DFT results

B1 potassium chloride, (001)-oriented surface, 12.4 Å film
functional: LDA
surface energy: 0.2 J/m²
measured: surface energy 0.11 J/m² (single crystal, (001) face, 298 K, in air, cleavage)

iron monoboride (space group Pnma, orthorhombic), (001)-oriented surface, 5.9 Å film
functional: GGA-PBEsol
net magnetic moment: 0.9 μB per atom

Li₆VBr₈ (space group Fm3̄m, cubic)
functional: LDA
volume: 20 Å³ per atom

cadmium indium sulfide (space group I4₁/amd, tetragonal)
functional: HSE06@PBE
calculated widest gap near the Fermi level: 1.929 eV
calculated gap between filled and empty levels: 1.929 eV
measured: CdIn2S4 (Fd-3m): band gap 2.28 eV (300 K, indirect, absorption)

lanthanum copper oxyselenide (space group P4/nmm, tetragonal), (100)-oriented surface, 8.0 Å film
functional: r²SCAN
ionization potential: 3.6 eV

gamma-TiCu (space group P4/nmm)
functional: GGA-PBEsol
density of states within about 0.2 eV of the Fermi level: 0.626 states/eV per atom
mean Fermi velocity: 3.791 10⁵ m/s

In2SbAs (space group Cm), (010) surface, 13.4 Å film
functional: LDA
electron affinity: 4.2 eV

CoIr (space group P4/mmm, tetragonal)
functional: LDA
remark: doubtful: the cell and its end members may not have kept one structure
energy of mixing from Ir and Co in the Fm-3m structure: 0.907 meV/atom

zinc-blende silicon carbide, indium at the silicon position (In_Si), 1 in 16
functional: PW91
remark: doubtful: it includes the strain energy of another functional's geometry
substitution energy: 4.3 eV

K₂NaAlAs₂ (space group Ibam, orthorhombic), (010)-oriented surface, 7.6 Å film
functional: LDA
ionization potential: 2.2 eV

ordered Si₂.₅Ge₀.₅C₂ (space group Cm, monoclinic), neutral silicon-site vacancy (V_Si) (site 5 of 5), 30-atom cell
functional: GGA-PBEsol
density of states within about 0.4 eV of the Fermi level: 0.019 states/eV per atom

Ge2SSe (space group Pm)
functional: HSE06@PBE
calculated band gap: 1.4 eV
measured: Ge2SSe (alloy, Pnma): band gap 1.38 eV (polarised absorption and photoreflectance)

Cr (space group Im-3m), (001) surface, 7.0 Å film
functional: GGA-PBEsol
remark: doubtful
density of states within about 0.2 eV of the Fermi level: 0.734 states/eV per atom
spin polarisation near the Fermi level: 46.38 %
largest spin moment on one atom: 2.232 μB

IrPtGeSi (space group Pmn21), (100) surface, 10.8 Å film
functional: r²SCAN
surface energy: 1.8 J/m²

Y5Ru2 (space group C2/c)
functional: GGA-PBEsol
lattice constant a: 15.57 Å
lattice constant b: 6.277 Å
lattice constant c: 7.188 Å
density: 6.164 g/cm³
mean distance to the nearest neighbour: 2.754 Å
β of the conventional cell: 97.25 °

Ca₃BN₃ (space group P4/mmm, tetragonal), neutral nitrogen-site vacancy (V_N) (5-fold site), 28-atom cell
functional: PBE+D4
remark: doubtful
net spin moment of the cell: 1 μB